Computed values

With HSE06, we obtain for Mg4Co2GeO8 (I4/mmm) a mean atomic volume of 9.9 Å^3/atom.

With r2SCAN, we obtain for LiTlGeCl4 (Cc, #9) a mean atomic volume of 26.9 Å^3/atom.

With r2SCAN, we obtain for Na2Rh3CuB4 (C222, #21) a density ρ of 5.58 g/cm^3, an energy relative to competing phases of 115 meV per atom, a cohesive energy (E_coh) of 4.87 eV per atom and a total DOS at the Fermi energy of 0.27 per eV per atom.

With r2SCAN, we obtain for Li2Mn5Ga5 (P-3m1, #164) a net magnetization of 0.00 μB per atom.

With PBE, we obtain for Sc10Al3Sn3 (P-62m, #189) a density ρ of 4.03 g/cm^3, a cohesive energy (E_coh) of 4.31 eV per atom and a total DOS at the Fermi energy of 0.82 per eV per atom.

Calculations on CsNaCaSiO4 (I-4, #82) with r2SCAN yield a mean atomic volume of 16.2 Å^3/atom.

Calculations on AuCl (P21/m) with r2SCAN+rVV10 yield a theoretical band-gap energy of 2.05 eV.

Calculations on Pb2FeCl2F4 (I4/mmm, #139) with r2SCAN yield a formation energy per atom of -2.06 eV per atom.

Calculations on LiCuAl2Se4 (I-4, #82) with r2SCANh yield a formation energy per atom of -1.06 eV per atom.

With r2SCAN+U, we obtain for CrRhTeO6 (P-421m, #113) a mean atomic volume of 10.7 Å^3/atom.

Calculations on BeCO3 (I-4) with r2SCAN yield an electronic dielectric constant of 2.21, a frequency of the lowest Γ-point optical mode of 66 cm-1 and a maximum zone-center phonon frequency with LO-TO splitting of 1771 cm-1.

When LiAsSe2 (Cc) is measured, the volume is 21.74 Å³/atom (100 K, diffraction). With r2SCAN, we obtain for LiAsSe2 (Cc) a mean atomic volume of 22.8 Å^3/atom.